| Compound | Symmetry | System | Functional | Remark | Result | experimental value |
|---|---|---|---|---|---|---|
| O₂Pb(100) surface | Pnnm, #58 | 12.5 Å film | WC | - | calculated direct gap Eg,dir 0.311 eV | - |
| Cd₂ORb₂Se₂(010) surface | C2/m, #12 | 4.3 Å film | HSE06 hybrid DFT | - | mean NN distance 2.403 Å; slab thickness between the outermost nuclei 4.104 Å; separation of the closest pair of atoms 2.086 Å | - |
| Ni4Co8PdPt3 | P3m1 | - | HSE06 hybrid DFT | - | E_f -0.2 eV per atom | - |
| Mo₂O₁₀RuV | P4, #75 | neutral oxygen vacancy (next to 1 V), 28-atom cell | r2SCAN meta-GGA | - | N(E) within ~0.4 eV of EF 0.174 states/eV per atom; largest on-site spin moment 1.427 μB | - |
| AsRh | Pnma, #62 | - | SevenNet-l3i5 (machine-learned potential) | - | volume 16 Å³ per atom | volume = 15.09 Å³/atom (diffraction) |
| CrTi₃Zr₂ | P6₃/mmc, #194 | - | HISS | - | calculated E_gap 0.0 eV | - |
| ordered Ga₀.₅Al₀.₅Se₀.₅S₀.₅ | P3m1, #156 | 2D form, 2 layers | HSE06+D3 | - | calculated E_gap 2.3 eV | - |
| SnHgSe2 | R3m | sheet, 1 layer | rVV10 | - | direction-averaged hole mass mh (harmonic mean) 0.138 m_0 | - |
| In7P6Sb | R3m | neutral Sb interstitial, 42-atom cell | HSE06 hybrid DFT | - | calculated energy gap between occupied and unoccupied states 0.000 eV | - |
| Cu3Au-type Ir₃Ta | - | palladium incorporated on the iridium sublattice, 1 in 24 | SevenNet-0 (machine-learned potential) | - | energy of substitution 0.3 eV | - |
| AuCa₂ClO₂ | R3̄m, #166 | - | DFT (PBEsol) | - | Hill shear modulus 22.72 GPa; Young's modulus (Voigt–Reuss–Hill average) 61.08 GPa; single-crystal elastic constant C11 101.2 GPa; single-crystal elastic constant C12 53.89 GPa; single-crystal elastic constant C13 40.51 GPa; single-crystal elastic constant C33 114.9 GPa | - |
| C₄FeHgN₄S₄ | I4̄, #82 | boron incorporated on the carbon sublattice, 12.5% B | HSE06 hybrid DFT | doubtful | calculated largest gap near EF 1.702 eV | - |
| ZrCoGe | Pnma | (010) surface, 3.9 Å film | WC | - | N(E) within ~0.2 eV of EF 1.085 states/eV per atom | - |
| ordered CdS₀.₂Se₀.₈ | I4̄, #82 | - | DFT (PBEsol) | - | direction-averaged hole mass mh (harmonic mean) 0.159 m_0; Hill shear modulus 15.85 GPa; Young's modulus (Voigt–Reuss–Hill average) 43.31 GPa; single-crystal elastic constant C11 70.92 GPa; single-crystal elastic constant C12 42.71 GPa | - |
| Ca8BiSb5 | I-4 | Al substituting for Sb (site 1 of 2), 1 in 10 | AM05 | - | energy of substitution 2.1 eV | - |
| CuMnSe₃Sr | Cmcm, #63 | neutral selenium self-interstitial, 36-atom cell | HSEsol | - | net spin magnetisation per cell 24.01 μB; largest on-site spin moment 4.429 μB | - |
| GaLaNi | P6₃/mmc, #194 | neutral nickel vacancy, 24-atom cell | TM | - | N(E) within ~0.4 eV of EF 1.038 states/eV per atom | - |
| monoclinic LaO₄Ta | - | - | SevenNet-0+D3(BJ) (machine-learned potential) | - | E_f -3.3 eV per atom | - |
| InPd₇(100) surface | I4/mmm, #139 | 7.8 Å film | SG4 | - | WF 4.8 eV | - |
| lacunar spinel GeSe₈V₄(001) surface | - | 10.0 Å film | DFT (PBEsol) | - | E_surf 0.4 J/m^2 | - |
| AgLaZn₂(110) surface | Fm3̄m, #225 | 4.8 Å film | TM | - | N(E) within ~0.2 eV of EF 0.672 states/eV per atom | - |
| Hf₂OS₅Zr₂ | Cm, #8 | - | MACE-MPA-0 (machine-learned potential) | - | Debye characteristic temperature from elastic data 324.9 K | - |
| Au₃Cu | Pm3̄m, #221 | zinc incorporated on the gold sublattice, 1 in 24 | DFT (PBEsol) | - | N(E) within ~0.4 eV of EF 0.305 states/eV per atom | - |
| Ru₂TaTi₃(110) surface | P4/mmm, #123 | 8.6 Å film | r2SCAN+SOC | - | N(E) within ~0.2 eV of EF 0.725 states/eV per atom | - |
| Cs6Na2Pb7Sb | P1 | far pair | r2SCAN meta-GGA | - | minimum distance between the two antimony atoms 5.807 Å | - |
| AgCdLaP₂ | P3m1, #156 | nickel incorporated on the silver sublattice, 1 in 9 | PBEsol+SOC | doubtful: the k-mesh, or the interpolation on it, may be too coarse | net spin magnetisation per cell 0.494 μB; largest on-site spin moment 0.248 μB; magnitude of the largest atomic orbital magnetic moment 0.095 μB | - |
| Cu₈In | I4/mmm, #139 | - | r2SCAN meta-GGA | - | bulk modulus B0 144 GPa | - |
| TiMoGe4 | F222 | - | r2SCAN+SOC | doubtful: it includes the strain energy of another functional's geometry | E_f -0.2 eV per atom | - |
| MnNiPd₆S₈ | P2/m, #10 | - | r2SCAN meta-GGA | - | net magnetization 0.2 μB per atom | - |
| F₈HfSn₂ | C2/m, #12 | 2D form, 2 layers | WC | doubtful | direction-averaged hole mass mh (harmonic mean) 1.984 m_0 | - |
| ordered ZnS₀.₅Te₀.₅ | Cm, #8 | neutral sulfur vacancy (site 1 of 3), 36-atom cell, from the pure elements | r2SCAN meta-GGA | - | energy of formation 3.9 eV | - |
| AsSn₃Te₂ | P1̄, #2 | - | SOGGA | - | N(E) within ~0.4 eV of EF 0.446 states/eV per atom | - |